According to rigid-ion Morse (force field), orthorhombic perovskite BTO (remark: doubtful) has a V/N of 12.8 Å³ per atom. When it is measured, the volume is 12.85 Å³/atom (diffraction).
At the DFT-LDA level, GeSi3C3Sn [Pm] (at 2.5 GPa) shows a DOS within ~0.2 eV of EF of 0.103 states/eV per atom.
According to PBE+D3(BJ), Nb2W2S5TeSe2 [Pm] (+3.38% shear strain between [010] and [100]) has a calculated energy band gap of 0.00 eV.
According to HSE06@PBE, MgZnO2 [P3m1] (under uniaxial strain of -2% in the [0001] direction) has a calculated direct band gap of 3.513 eV. When MgZnO2 (alloy, P63mc) is measured, the band gap is 4.5 eV (film).
According to GGA-PBEsol, SnGeO4 [Cmmm] (biaxial ε∥ = +1%, (001) plane) has a distance from tin to the furthest atom in its first coordination sphere of 2.100 angstrom and a strain perpendicular to the (001) plane of -0.665 %.
According to GGA-PBEsol, Hg3S2Se [P3m1] (at 3 GPa) has a single-crystal elastic constant C44 of 10.25 GPa, a Poisson's ratio (Voigt–Reuss–Hill average) of 0.420, a longitudinal acoustic velocity (polycrystalline average) of 3.281 km/s, a speed of sound (shear waves, polycrystal) of 1.221 km/s and a Debye temperature from elastic constants of 140.4 K.
According to GGA-PBEsol, In3Ga2P4As [R3m] has an electron band mass of 0.05 m₀.
At the r2SCAN+D4 level, Ag2ClI [R-3m] shows a calculated energy band gap of 1.02 eV.
At the DFT-LDA level, h-boron nitride [P63/mmc] ((0001) plane strained biaxially by -2.25%, remaining dimensions unchanged) shows an energy difference ΔE with respect to the unstrained lattice of 33.57 meV/atom and an average in-plane stress (tensile positive) of -28.48 GPa.
According to GGA-PBEsol, Ta3NbSe16I2 [F222] (under uniaxial strain of -2% in the [001] direction) has a lattice constant a of 12.78 angstrom, a unit cell dimension b of 13.38 angstrom, a cell length c of 13.11 angstrom, a D_calc of 6.381 g/cm^3, a mean distance to the closest neighbouring atom of 2.520 angstrom and a shortest bond length from Ta to its first coordination sphere of 2.584 angstrom.
At the GGA-PBE level, Mg2CdZnS4 [I-42m] (biaxial ε∥ = -1.2%, (001) plane) shows a strain perpendicular to the (001) plane of 1.623 %.
According to GGA-PBEsol, Pt3NiGeSi3 [Pm] has a lattice constant a of 5.489 angstrom, a unit cell dimension b of 3.567 angstrom, a cell length c of 5.905 angstrom, a D_calc of 11.50 g/cm^3, a mean distance to the closest neighbouring atom of 2.379 angstrom and a cell angle beta (conventional cell) of 90.06 degrees.